First-principles data

Compound; Symmetry; Case; experiment; Method; Average volume per atom [Å^3/atom]
monoclinic CoCu2Se3; C2, no. 5; -; -; r2SCAN+rVV10; 18
Co2BPSe6; P-1; -; -; r2SCAN+rVV10; 19
InTi3N5; P-1; -; -; r2SCAN; 11
tetragonal InCu5Te4; P-42m, no. 111; -; -; r2SCAN+rVV10; 23
rhombohedral Cr3TiEuAs5; R-3m, no. 166; -; -; r2SCAN; 19
Co2RhSb3; P63/mmc; -; -; r2SCAN+rVV10; 17
Cu2SnPS4F; P21; -; -; r2SCAN+rVV10; 19
orthorhombic CoZn2F6; Pbcn, no. 60; -; -; r2SCAN+U; 11
orthorhombic NbCr2O6; Pbcn, no. 60; -; -; r2SCAN+U; 10
rhombohedral VMgN2; R-3m, no. 166; -; -; PBEsol; 9
rhombohedral triiron tetraoxide; R-3, no. 148; -; Fe3O4 (Fd-3m): volume = 10.57 Å³/atom (diffraction); HSE06; 14
triclinic TaAgSb2Te6; P-1, no. 2; -; -; r2SCAN+rVV10; 30
hexagonal VHfSr2C2N2; P6_3/mmc, no. 194; -; -; r2SCAN; 14
tetragonal MnHf5Sb2; I4/mcm, no. 140; -; -; r2SCAN; 21
triclinic Ni2O(SO4)2·9H2O; P1, no. 1; -; -; r2SCAN+rVV10; 8
tetragonal FeMgGe; P4/nmm, no. 129; -; -; r2SCAN; 16
TaFeRuSi; F-43m; -; -; r2SCAN; 13
rhombohedral MnLi12O7; R-3m, no. 166; -; -; r2SCAN+U; 8
orthorhombic MoBiCsSe5; Pmna, no. 53; -; -; r2SCAN; 44
tetragonal manganese(II) orthogermanate; I-42d, no. 122; -; -; HSE06; 13
BaYO(BO3); Pnma; -; -; r2SCAN; 15
rhombohedral HfFeNS2; R-3m, no. 166; -; -; r2SCAN+rVV10; 15
trigonal NiCuCaTe3; P3, no. 143; -; -; r2SCAN; 26
tetragonal Fe2BaGeSe6; P42_12, no. 90; -; -; r2SCAN; 30
GeV2S7; P-1; -; -; r2SCAN+rVV10; 24
orthorhombic LiK2RbGe3Si; Pnma, no. 62; -; -; r2SCAN; 30
InZr2SiN5; Pbcn; -; -; r2SCAN; 13
monoclinic IrNi2Fe2; C2/m, no. 12; -; -; r2SCAN; 12
monoclinic AuAg3K2Te3; C2/m, no. 12; -; -; r2SCAN+rVV10; 28
monoclinic OsCrSr2O6; C2/m, no. 12; -; -; r2SCAN+U; 12
Al2GeSiTe6; P1; -; -; r2SCAN+rVV10; 34
ZnHfF6; Pmn21; no spin; -; r2SCAN; 12